{"compound": "TiOF2", "space_group": "P4/mmm, tetragonal", "system": "at p = 3 GPa", "measured": "TiOF2 (cubic, Pm-3m) at ambient pressure: band gap = 2.97 eV (powder, UV-Vis diffuse reflectance)", "method": "DFT (LDA)", "calculated energy gap [eV]": 2.06}
{"compound": "Sn2TiS6", "system": "two-dimensional crystal", "method": "HSE03", "calculated energy gap [eV]": 1.21}
{"compound": "anatase TiO2", "space_group": "I4_1/amd, tetragonal", "system": "+1.6% (100) biaxial strain", "measured": "unstrained TiO2 (anatase, I41/amd): band gap = 3.2 eV", "method": "DFT-PBE", "calculated energy gap [eV]": 2.14}
{"compound": "cubic GeTe", "measured": "GeTe (amorphous): optical gap = 0.52 eV (298 K, photon energy where absorption coefficient is 100 cm-1)", "method": "DFT-HSE06", "calculated energy gap [eV]": 0.46}
{"compound": "rutile-type NiF2", "measured": "band gap = 9.0 eV", "method": "PBEsol+U", "calculated energy gap [eV]": 4.68}
{"compound": "MgZnO2", "space_group": "P-4m2", "system": "at 8 GPa", "measured": "MgZnO2 (alloy, P63mc): band gap = 4.5 eV (film)", "method": "GW (G0W0 from PBE)", "calculated energy gap [eV]": 3.96}
{"compound": "w-BN", "space_group": "P63mc", "measured": "BN (hexagonal (α-BN), P63/mmc): band gap = 6.0 eV (approximate)", "method": "DFT (LDA)", "calculated energy gap [eV]": 5.04}
{"compound": "GaSe", "system": "two-dimensional crystal", "method": "DFT-HSE06", "calculated energy gap [eV]": 2.58}
{"compound": "CuGeSb2S5", "space_group": "P3m1, trigonal", "system": "+0.5% (0001) biaxial strain", "method": "DFT (LDA)", "calculated energy gap [eV]": 0.00}
{"compound": "SnZrS2Se2", "space_group": "Pm, monoclinic", "method": "DFT-PBE", "calculated energy gap [eV]": 0.00}
{"compound": "Ge", "space_group": "R-3, rhombohedral", "system": "at p = 8 GPa", "method": "DFT-PBE", "calculated energy gap [eV]": 0.00}
{"compound": "Ga3InSe3S", "space_group": "P3m1, trigonal", "system": "+1.5% [1-100] uniaxial strain", "method": "PBE+D3(BJ)", "calculated energy gap [eV]": 0.44}
{"compound": "B3As2Sb", "space_group": "Cc, monoclinic", "method": "PBE0@PBE", "calculated energy gap [eV]": 2.19}
{"compound": "ordered Zr0.5Ti0.5Ge", "space_group": "Pmma, orthorhombic", "system": "+2% (001) biaxial strain", "method": "DFT-PBE", "calculated energy gap [eV]": 0.00}
{"compound": "RuOS", "space_group": "Pmn2_1, orthorhombic", "system": "+0.8% (001) biaxial strain", "method": "DFT-PBEsol", "calculated energy gap [eV]": 1.29}
{"compound": "ZrHfCa2O6", "space_group": "Fm-3m, cubic", "system": "at the lattice parameters of Sr2HfZrO6", "method": "revPBE", "calculated energy gap [eV]": 3.54}